{"compound": "ordered LiCl0.75Br0.25", "space_group": "C2/m, no. 12", "method": "PET-OMat-S (machine-learned potential)", "Hill shear modulus [GPa]": 18.44, "Young's modulus (Voigt–Reuss–Hill average) [GPa]": 45.59, "polycrystalline Poisson's ratio ν (Hill average)": 0.236, "polycrystalline longitudinal sound velocity [km/s]": 4.652, "polycrystalline transverse sound velocity [km/s]": 2.734, "Debye temperature (elastic) [K]": 344.2}
{"compound": "Ga2CO", "space_group": "P3m1, no. 156", "system": "(11-20)-oriented surface, thickness t = 5.0 Å", "method": "DFT (PBE)", "remark": "doubtful", "work function φ [eV]": 4.9}
{"compound": "Cu3Al4", "space_group": "C2/m, no. 12", "system": "neutral vacant Al site (Va_Al) (next to 7 Al and 5 Cu), 35-site supercell", "method": "DFT (PBE)", "density of states N(E) averaged over approximately E_F ± 0.4 eV [states/eV per atom]": 0.351}
{"compound": "diiridium phosphide (Ir2P)", "space_group": "Fm-3m, no. 225", "observed": "a = 5.546 Å (cubic), density = 16.163 g/cm³ (x-ray)", "method": "DFT (PBE)", "cell length a [angstrom]": 5.588, "mass per unit volume [g/cm³]": 15.81, "mean nearest-neighbour (NN) spacing [angstrom]": 2.420, "minimum atomic pair distance r_min [angstrom]": 2.420}
{"compound": "HfSeTe", "space_group": "P3m1, no. 156", "system": "two-dimensional structure, 2L", "method": "DFT-LDA", "remark": "doubtful", "work function φ [eV]": 5.1}
{"compound": "InVO3", "space_group": "R32, no. 155", "system": "F-for-O substitution (F_O) (2-fold site), dopant: F, 16.7%", "method": "DFT (PBE)", "density of states N(E) averaged over approximately E_F ± 0.4 eV [states/eV per atom]": 0.339, "DOS spin polarization near E_F [%]": 81.52, "total spin moment per cell [Bohr magnetons]": 4.868, "highest spin magnetic moment among all atomic sites [Bohr magnetons]": 1.752}
{"compound": "Rb2KAuO", "space_group": "P4/mmm, no. 123", "method": "DFT (PBE)", "cell volume per atom [Å^3/atom]": 34}
{"compound": "ordered Hf0.2Ti0.8N", "space_group": "I4/m, no. 87", "system": "(001)-oriented surface, thickness t = 6.5 Å", "method": "DFT (PBEsol)", "density of states N(E) averaged over approximately E_F ± 0.2 eV [states/eV per atom]": 0.446}
{"compound": "Au9HgSn2", "space_group": "C2", "system": "(100) surface, 13.2 Å film", "method": "RPBE+D3", "density of states N(E) averaged over approximately E_F ± 0.2 eV [states/eV per atom]": 0.299}
{"compound": "beta-TiCl3", "space_group": "P63/mcm", "method": "r2SCAN+rVV10", "remark": "doubtful", "density of states N(E) averaged over approximately E_F ± 0.4 eV [states/eV per atom]": 0.405}
{"compound": "yttrium hypocarbide electride", "system": "(11-20)-oriented surface, thickness t = 5.3 Å", "observed": "Y2C (R-3m): work function = 2.9 eV (polycrystal, photoelectron spectroscopy)", "method": "r2SCAN+rVV10", "work function φ [eV]": 3.1}
{"compound": "LiAgTa2Te6", "space_group": "C2/m, no. 12", "system": "(010)-oriented surface, thickness t = 7.3 Å", "method": "r2SCAN meta-GGA", "remark": "doubtful: it includes the strain energy of another functional's geometry", "γ_surf [J m⁻²]": 0.5}
{"compound": "ordered In0.25Ga0.75Te", "space_group": "P3m1, no. 156", "system": "neutral In-on-Ga antisite (In_Ga) (site 2 of 3), 32-site supercell", "method": "PBE+D3(BJ)", "theoretical energy of the lowest unoccupied state relative to the highest occupied state [eV]": 0.199}
{"compound": "NbWGeSi3", "space_group": "Amm2", "system": "(010) surface, 6.9 Å film", "method": "DFT (PBEsol)", "density of states N(E) averaged over approximately E_F ± 0.2 eV [states/eV per atom]": 0.734}
{"compound": "BiSbSeTe2", "space_group": "C2/m", "system": "sheet, 1 layer", "method": "HSE06@PBE", "electron affinity [eV]": 4.2}
{"compound": "NiAg2Cu2Al5", "space_group": "Cm", "system": "(010) surface, 4.1 Å film", "method": "DFT (PBEsol)", "density of states N(E) averaged over approximately E_F ± 0.2 eV [states/eV per atom]": 0.626}
{"compound": "ordered Hf0.5Ti0.5O2", "space_group": "P-421m, no. 113", "system": "(100)-oriented surface, thickness t = 9.4 Å", "method": "AM05", "remark": "doubtful: it includes the strain energy of another functional's geometry", "γ_surf [J m⁻²]": 1.0}
{"compound": "cadmium monoxide (CdO)", "system": "slab cut parallel to the (10-10) plane, thickness ≈ 12 Å, Mg substituted for the outermost Cd", "method": "HSE06@PBE", "electron affinity [eV]": 4.7}
{"compound": "CdZnSe2", "space_group": "P3m1", "system": "(11-20) surface, 8.3 Å film", "observed": "bulk CdZnSe2 (alloy, F-43m): band gap = 2.1 eV (experimental value quoted from Adachi's 2009 compilation)", "method": "HSE06@PBE", "theoretical minimum direct band gap [eV]": 2.657}
{"compound": "RhCo", "space_group": "P-6m2", "method": "vdW-DF-cx", "net magnetic moment μ [μB per atom]": 1.1}
{"compound": "ordered AlAs0.5P0.5", "space_group": "P3m1, no. 156", "method": "mBJ", "theoretical largest E_g near the Fermi energy [eV]": 2.385, "theoretical energy of the lowest unoccupied state relative to the highest occupied state [eV]": 2.385}
{"compound": "InSbSe3", "space_group": "R3m", "system": "sheet, 2 layers", "method": "DFT-LDA", "remark": "doubtful", "electron affinity [eV]": 4.5}
{"compound": "CoNiSi4", "space_group": "P4/mmm, no. 123", "system": "Ag-for-Ni substitution (Ag_Ni), 1 of 4 replaced", "method": "DFT (PBE)", "cell length a [angstrom]": 3.854, "c [angstrom]": 5.472, "mean dopant–neighbour distance over the 8 closest atoms [angstrom]": 2.509, "volume change per atom [%]": 4.270}
{"compound": "ordered PbS0.8Se0.2", "space_group": "I4/mmm, no. 139", "system": "(110)-oriented surface, thickness t = 8.8 Å", "method": "r2SCAN meta-GGA", "electron affinity [eV]": 3.4}
{"compound": "Sn3Ge3C2", "space_group": "R3m", "method": "PET-MAD-S 1.6 (machine-learned potential)", "remark": "doubtful: the cell and its end members may not have kept one structure", "enthalpy of mixing ΔH_mix from the P-43m end members Sn3C5 and Sn3Ge5 [meV/atom]": 215.7}
{"compound": "Mg2CdZnS2O2", "space_group": "Pm, no. 6", "method": "DFT-LDA", "theoretical bandgap [eV]": 1.2}
{"compound": "ordered AlP0.25As0.75", "space_group": "Cm, no. 8", "system": "(010)-oriented surface, thickness t = 4.0 Å", "method": "PBE0@PBE", "IP [eV]": 6.6}
{"compound": "CuPt-ordered InGaSb2", "space_group": "R3m", "system": "neutral Ga-on-Sb antisite (next to 1 Ga and 3 In), 28-atom cell, from the pure elements", "method": "revPBE+D3(BJ)", "remark": "doubtful: it includes the strain energy of another functional's geometry", "formation enthalpy [eV]": 1.2}
{"compound": "C49 titanium disilicide", "system": "(001)-oriented surface, thickness t = 7.2 Å", "method": "DFT-LDA", "remark": "doubtful: it includes the strain energy of another functional's geometry", "γ_surf [J m⁻²]": 2.0}
{"compound": "LiAl3", "system": "slab cut parallel to the (100) plane, thickness ≈ 10 Å, In substituted for the outermost Al", "method": "PW91", "density of states N(E) averaged over approximately E_F ± 0.2 eV [states/eV per atom]": 0.366}
{"compound": "Cd2Mg3ZnO6", "space_group": "Cm, no. 8", "method": "RPBE", "formation energy [eV per atom]": -1.8}
{"compound": "AlInCO", "space_group": "P3m1, no. 156", "method": "SevenNet-0 (machine-learned potential)", "cell volume per atom [Å^3/atom]": 15}